DFT results

formula	symmetry	case	functional	remark	atomic volume [Å³/atom]	lab value
Al4Ga3InAs8	R3m, #160	-	r²SCAN	-	23.5	-
MgLu2HfO6	R3	-	GGA-PBEsol	-	12.3	-
GaAl3Ni4Mn4Nb4	P-43m, #215	-	HISS	-	13.1	-
inverse Heusler CoMn2Ge	-	-	GGA-PBEsol	doubtful	11.3	-
Ga2Y	I41/amd, #141	-	r2SCAN+SOC	-	20.8	Ga2Y (P6/mmm): volume = 21.10 Å³/atom (diffraction)
cubic perovskite potassium metaniobate	-	+3% [001] uniaxial strain	PET-OMAD-S (machine-learned potential)	-	13.0	unstrained KNbO3 (P4mm): volume = 12.98 Å³/atom (diffraction)
GaIn6As6Sb	R3m, #160	biaxially strained by +1.2% in the (0001) plane	BEEF-vdW	-	30.9	-
TiSiGe	Amm2, #38	biaxially strained by -1.5% in the (010) plane	CHGNet 0.3.0 (machine-learned potential)	-	15.0	-
SnGe5Se5Te	P3m1, #156	-	r²SCAN	-	25.1	-
Pb2Se3	R-3c, #167	-	rev-vdW-DF2	-	31.2	-
Cd5BeS3Te3	Cm	-1.2% biaxial strain in the (001) plane	SevenNet-l3i5+D3(BJ) (machine-learned potential)	-	27.1	-
AgAu8	I4/mmm, #139	-0.5% [110] uniaxial strain	r²SCAN	-	17.6	-